DFT results

## Cd2ZnS3 (I-4m2), +3% uniaxial strain along [100], other dimensions held
HSE06@PBE results
calculated band gap: 2.11 eV

## monoclinic zirconium molybdenum platinum silicide ZrMoPt₄Si₆ (Pm)
PBEsol results
calculated band gap: 0.00 eV

## PbZnS2 (P-6m2)
optB88-vdW results
calculated band gap: 0.30 eV

## PtSSe (P1)
LDA results
calculated band gap: 0.00 eV

## In2GaAs2Sb (P3m1), on the lattice of In2GaP2Sb
PBE results
calculated band gap: 0.00 eV

## MgCdHgSe3 (P3m1)
GW (G₀W₀@PBEsol) results
calculated band gap: 0.76 eV

## SrMgSe2 (R-3m), +1.5% biaxial strain in the (0001) plane, other dimensions held
PBEsol results
calculated band gap: 2.04 eV

## monoclinic indium gallium aluminum nitride In₂GaAl₃N₆ (Cm), +4.5% shear strain between [100] and [010]
PBE results
calculated band gap: 1.63 eV

## cubic Li₂O (lithia) (Fm3̄m), +1.6% biaxial strain in the (111) plane
HSE06@PBE results
calculated band gap: 6.58 eV
experiment: unstrained Li2O (Fm-3m): band gap = 8.0 eV (single crystal)

## tetragonal calcium barium titanium oxide CaBaTi₂O₆ (P4/mmm), on the lattice of CaPbTi2O6
PBE results
calculated band gap: 1.86 eV

## monoclinic gallium aluminum nitride GaAl₃N₄ (Cm)
PBEsol results
calculated band gap: 3.45 eV
experiment: GaAl3N4 (alloy, P63mc): band gap = 5.2 eV (film, doped, 295 K, photoluminescence)

## tetragonal magnesium cadmium mercury telluride Mg₂CdHg₂Te₅ (I4̄m2), +1.5% biaxial strain in the (110) plane
LDA results
calculated band gap: 0.42 eV

## CaSnO2 (P4mm)
PBE0@PBE results
calculated band gap: 2.79 eV

## orthorhombic Ta-Ru-Al-Co compound TaRuAlCo (Pmmm)
LDA results
calculated band gap: 0.00 eV

## Ba2CaMoO6 (Fm-3m), -1.5% biaxial strain in the (001) plane
PBE results
calculated band gap: 2.09 eV

## rhombohedral tin cadmium sulfide SnCdS₂ (R3̄m)
HSE06@PBE results
calculated band gap: 0.69 eV

## B20 CoSi (P213), +1% biaxial strain in the (001) plane
PBEsol0 results
calculated band gap: 0.80 eV

## hafnium zirconium selenide HfZrSe₆, two-dimensional structure, +1% biaxial strain in its plane
r²SCAN results
calculated band gap: 0.62 eV

## cubic perovskite strontium hafnium oxide
HSEsol results
calculated band gap: 5.20 eV
experiment: band gap = 6.1 eV (cubic perovskite)

## monoclinic lead tungsten oxide Pb₂WO₅ (C2/m)
PW91 results
calculated band gap: 2.94 eV
experiment: optical gap = 3.9 eV (at an unstated temperature, by ultraviolet and visible reflectance, on a powder)

## MgZn3O4 (Cc)
PBE0@PBE results
calculated band gap: 3.76 eV
experiment: MgZn3O4 (alloy, P63mc): band gap = 3.83 eV (film, optical absorption)

## rutile tantalum(IV) oxide
HSE06 results
calculated band gap: 0.00 eV
experiment: TaO2 (P42/mnm): band gap = 0.3 eV (film, spectroscopic ellipsometry)

## WMo3S8 (Imm2), +1% biaxial strain in the (010) plane
PBE+D3(BJ) results
calculated band gap: 0.78 eV

## tetragonal Ti₂CO₂ (I4̄m2), at 3 GPa
LAK results
calculated band gap: 1.37 eV

## tetragonal SnMg₂SiN₄ (I4̄)
HSE06@PBE results
calculated band gap: 3.38 eV

## monoclinic Ti-Nb-Mo compound TiNbMo₂ (C2/m), +4.5% shear strain between [001] and [010]
PBEsol results
calculated band gap: 0.00 eV

## trigonal magnesium zinc oxide MgZnO₂ (P3m1)
GW (G₀W₀@PBE) results
calculated band gap: 3.41 eV
experiment: MgZnO2 (alloy, P63mc): band gap = 4.5 eV (film)

## zinc-blende cadmium(II) selenide (F4̄3m), +1% biaxial strain in the (001) plane
PBE results
calculated band gap: 0.43 eV
experiment: unstrained CdSe (zincblende, F-43m): band gap = 1.7 eV (300 K)

## alpha-trisilicon tetranitride (P31c), +2.4% biaxial strain in the (0001) plane
LDA results
calculated band gap: 4.09 eV
experiment: unstrained Si3N4 (P31c): optical gap = 5.6 eV (powder, diffuse reflectance edge)

## body-centered tetragonal zinc(II) oxide, +3% biaxial strain in the (001) plane, other dimensions held
vdW-DF-cx results
calculated band gap: 0.85 eV
experiment: unstrained ZnO (phase not stated): band gap = 3.2 eV (near room temperature)

## rhombohedral sodium lithium tantalum oxide NaLiTa₂O₆ (R3), +1.5% uniaxial strain along [0001]
HSE06@PBE results
calculated band gap: 5.18 eV

## trigonal cadmium zinc iodide Cd₂ZnI₆ (P3̄m1)
HSE06@PBE results
calculated band gap: 2.56 eV